According to r2SCAN, S1 Sb2 Y3 (P-3m1) has a cell volume per atom of 26.9 Å³ per atom.
At the vdW-DF-cx level, B1 In1 Sb2 (P-4m2) (uniaxial [100] strain of -1%) shows a cell volume per atom of 26.0 Å³ per atom.
According to rev-vdW-DF2, Al2 As1 In2 Sb3 (P-4m2) has a cell volume per atom of 31.6 Å³ per atom.
At the r2SCAN+D3(BJ) level, K1 La2 Nb1 O6 (C2/m) shows a cell volume per atom of 15.6 Å³ per atom.
According to HSE06, Ba2 Cr1 O5 S1 Ta1 (I4mm) (remark: not the ground state) has a cell volume per atom of 14.7 Å³ per atom.
According to PET-OMAD-S (machine-learned potential), B3 In2 Sb5 (R3m) has a cell volume per atom of 23.0 Å³ per atom.
At the r2SCAN+rVV10 level, C1 Cu1 La2 Pt1 (P4/mmm) shows a cell volume per atom of 21.9 Å³ per atom.
According to AM05, AuNi3 (Pm-3m) has a cell volume per atom of 12.0 Å³ per atom.
At the PBEsol level, Ag1 Cl6 Cs1 Fr1 Ga1 (F-43m) shows a cell volume per atom of 26.3 Å³ per atom.
At the r2SCAN+SOC level, Y3AgZn2 (P-3m1) shows a cell volume per atom of 23.1 Å³ per atom.
At the PET-OMat-S (machine-learned potential) level, Co1 Cu2 Ni1 (P4/mmm) shows a cell volume per atom of 11.3 Å³ per atom.
According to PBEsol, Co1 Ga1 Pt1 Ti1 (I-4m2) (P = 4 GPa) has a cell volume per atom of 13.1 Å³ per atom.
At the PET-MAD-S 1.6 (machine-learned potential) level, As2 La6 Sb1 Te3 (C2/m) shows a cell volume per atom of 32.7 Å³ per atom.
At the r2SCAN level, O8 Sc3 Y1 (Cm) ((010) biaxial strain, ε = +0.8%) shows a cell volume per atom of 11.2 Å³ per atom.
At the r2SCAN+rVV10 level, F2 Na1 S2 (C2/m) shows a cell volume per atom of 15.8 Å³ per atom.
At the PBEsol level, Cd1 Li2 Se1 Sn1 Te3 (Cm) shows a cell volume per atom of 30.1 Å³ per atom.
According to PBEsol, Al1 Cu1 S1 Te1 (I212121) has a cell volume per atom of 22.2 Å³ per atom.
According to vdW-DF-C09, Ag1 Au2 La1 (I4/mmm) has a cell volume per atom of 21.1 Å³ per atom.
At the r2SCAN+D3(BJ) level, S2 Se3 Sn4 Te3 (Cm) shows a cell volume per atom of 28.0 Å³ per atom.
At the PBEsol level, Ba1 Br4 Ca2 I2 (C2) shows a cell volume per atom of 38.0 Å³ per atom.
At the HSE06 level, Ba1 Ni1 O4 Sr2 (C2/c) (P = 5 GPa) shows a cell volume per atom of 15.6 Å³ per atom.
According to N12, MgAlGaSnAs4 (I-4) (at 1 GPa) has a cell volume per atom of 24.2 Å³ per atom.
At the r2SCAN-L level, L10 VIr shows a cell volume per atom of 13.9 Å³ per atom. In the lab, VIr (P4/mmm) shows a volume of 14.00 Å³/atom (diffraction).
At the vdW-DF-cx level, Ag3 Al2 Au3 Ga1 Y3 (Imm2) (uniaxial [001] strain of +3.6%) shows a cell volume per atom of 19.3 Å³ per atom.
At the MACE-MPA-0+D3(BJ) (machine-learned potential) level, NaAgCd4Ga2Se8 (Pm) shows a cell volume per atom of 27.4 Å³ per atom.
At the r2SCAN level, Lu1 N2 Nb1 (P63/mmc) shows a cell volume per atom of 11.6 Å³ per atom.
According to GFN1-xTB (tight binding), Ge1 Si4 Sn3 (Cmm2) ((001) biaxial strain, ε = +3%) has a cell volume per atom of 26.1 Å³ per atom.
At the PET-OMat-S (machine-learned potential) level, BaTiF6 (R-3m) (+2.4% uniaxial strain along [11-20]) shows a cell volume per atom of 15.2 Å³ per atom.
At the PBEsol level, ZnMoSe4 (P2/c) shows a cell volume per atom of 21.6 Å³ per atom.
At the r2SCAN level, LaLuCu2O2Se2 (P4mm) shows a cell volume per atom of 17.0 Å³ per atom.
At the r2SCAN level, Hf3ZrIn2 (P-3m1) shows a cell volume per atom of 21.7 Å³ per atom.
At the EAM (force field) level, L12 PtPd3 (Pm-3m) shows a cell volume per atom of 14.6 Å³ per atom.